First-principles data

TiZr2Hf3N6 (Cm), -1% strain applied along the [100] axis by PBE => volume per atom 11 Å^3/atom
W4BO (I-4m2) by PET-MAD-S 1.6 (machine-learned potential) => volume per atom 13 Å^3/atom
α-CaF2, +2% strain applied along the [001] axis by r2SCAN+D3(BJ) => volume per atom 13 Å^3/atom [measured: unstrained CaF2 (Fm-3m): volume = 13.59 Å³/atom (diffraction)]
ordered Mg0.5Zn0.5O (P3m1), -1% strain applied along the [0001] axis by PBEsol => volume per atom 12 Å^3/atom
Ni5Pt (P-3m1) by MACE-MPA-0 (machine-learned potential) => volume per atom 12 Å^3/atom
Zr2Hf2CN3 (R3m), +3% strain applied along the [0001] axis by PET-OMat-S (machine-learned potential) => volume per atom 12 Å^3/atom
ordered Ge1.5Si1.5N4 (C2), (100) in-plane biaxial strain of +3% by PET-OMAD-S (machine-learned potential) => volume per atom 11 Å^3/atom
Sr3Ru2O7 (I4/mmm) by PBE => volume per atom 13 Å^3/atom [measured: volume = 12.96 Å³/atom (diffraction)]